PBEsol+D3(BJ) predicts that Cs2ZnCl4 in I4/mmm has a conduction-band effective mass of 0.53 mₑ. rVV10 predicts that trigonal Ti2W2S7Se in P3m1, no. 156 has a mean density of states in a window of roughly ±0.4 eV centred on EF of 0.305 states/eV per atom, a modulus of rigidity (Hill average) of 26.54 GPa, an isotropic Young's modulus in the Voigt–Reuss–Hill (VRH) scheme of 68.12 GPa, a c11 of 173.5 GPa, a c12 of 55.89 GPa and a c13 of 11.71 GPa. SevenNet-l3i5 (machine-learned potential) predicts that MgCoMn3O8 in P63mc (remark: not the ground state) has an average volume per atom of 10.7 Å^3/atom. EAM (force field) predicts that hexagonal Pd5Pt in P-6m2, no. 187 (remark: without LO-TO splitting) has an ω_max(Γ) of 200 cm-1. r2SCAN gives tetragonal RhMo2Nb2Ta in I4mm, no. 107 a lattice parameter a of 4.553 angstrom, a unit-cell parameter c of 19.06 angstrom, a ρ of 11.12 g/cm^3, an average nearest-neighbor distance of 2.750 angstrom, a minimum distance from Nb to its nearest neighbors of 2.728 angstrom and a maximum distance from Nb to its first-shell neighbors of 3.243 angstrom. HSE06 gives Rb2LiBi in Cmcm (+1% biaxial strain in the (001) plane) a maximum distance from Bi to its first-shell neighbors of 2.759 angstrom and a lattice strain Δd/d0 of the (001) planes of -0.728 %. r2SCAN predicts that Cd2Zn2S3Te in R3m (-1% biaxial strain in the (0001) plane) has an average volume per atom of 24.2 Å^3/atom. HSE06 predicts that wurtzite ZnO in P63mc, no. 186 (remark: without LO-TO splitting) has an ω_max(Γ) of 549 cm-1. As measured, it has a highest zone-centre phonon of 551.7 cm⁻¹ (single crystal, 10 K, inelastic neutron scattering). r2SCAN predicts that tetragonal TaGe2 in P4/nmm, no. 129 has a (ρλ)_c of 50.58 10⁻¹⁶ Ω m². MS0 predicts that cubic InIrHfMg in F-43m, no. 216 has a ΔHf of -0.41 eV per atom. HSE06 predicts that tetragonal Ru3Nb in I4/mmm, no. 139 (remark: doubtful: it includes the strain energy of another functional's geometry) has a ΔHf of -0.12 eV per atom. LDA predicts that cubic CdMgLi2 in Fm-3m, no. 225 has a mean density of states in a window of roughly ±0.2 eV centred on EF of 0.340 states/eV per atom and a mean Fermi velocity ⟨vF⟩ of 9.825 10⁵ m/s. r2SCAN+D3(BJ)-ATM predicts that cubic RuTiK2O6 in Fm-3m, no. 225 has a mean density of states in a window of roughly ±0.2 eV centred on EF of 0.453 states/eV per atom. PBEsol predicts that orthorhombic B4PAs2Sb in Pmm2, no. 25 has a speed of sound (shear waves, polycrystal) of 4.856 km/s and a θD from the mean sound velocity of 658.4 K. PBEsol predicts that antiperovskite SnSr3O has a ΔHf of -1.59 eV per atom. PBEsol gives rhombohedral RhLiSe2 in R3m, no. 160 a hole effective mass mh* harmonically averaged over directions of 1.543 mₑ, a modulus of rigidity (Hill average) of 13.19 GPa, an isotropic Young's modulus in the Voigt–Reuss–Hill (VRH) scheme of 36.85 GPa, a c11 of 116.9 GPa and a c12 of 42.13 GPa. RPA@r2SCAN predicts that hexagonal Al2O3 in P63/mmc, no. 194 has a ΔHf of -3.31 eV per atom. In experiments on Al2O3 (phase not stated), the formation enthalpy is -1676 kJ/mol (298.15 K). WC gives YCuSn in P4/nmm a mean density of states in a window of roughly ±0.2 eV centred on EF of 0.328 states/eV per atom. PBEsol gives TiTaCo2Si2 in Amm2 (-3.6% biaxial strain in the (010) plane) an average volume per atom of 12.7 Å^3/atom. PET-OMAD-S (machine-learned potential) predicts that triclinic Al2Sr2Si2P5N in P1, no. 1 has a bulk modulus B0 of 77 GPa. r2SCAN predicts that monoclinic GeSn2Si in Cm, no. 8 has a mean density of states in a window of roughly ±0.4 eV centred on EF of 0.077 states/eV per atom, a highest Gamma-point phonon wavenumber of the calculated cell of 361.2 cm-1 and an enthalpy of mixing ΔH_mix from the Cmme end members GeSi3 and GeSn3 of 72.08 meV/atom. HSE06+D3 predicts that SeO2 in Pmc21 (+1% uniaxial strain along [010]) has a calculated minimum direct energy gap of 5.548 eV. BLYP gives orthorhombic InScSrO4 in Cmc21, no. 36 (remark: doubtful: it includes the strain energy of another functional's geometry) a ΔHf of -2.71 eV per atom. r2SCAN gives trigonal Al2TiSi2 in P-3m1, no. 164 a mean density of states in a window of roughly ±0.2 eV centred on EF of 0.295 states/eV per atom, a free-carrier plasma energy averaged over all directions of 2.259 eV, an unscreened plasma energy in the basal plane of 2.604 eV, a Drude plasma energy ħω_p along the c axis of 1.324 eV, a product of resistivity and electron mean free path, averaged over directions of 37.60 10⁻¹⁶ Ω m² and an ab-plane ρ × λ of 29.35 10⁻¹⁶ Ω m².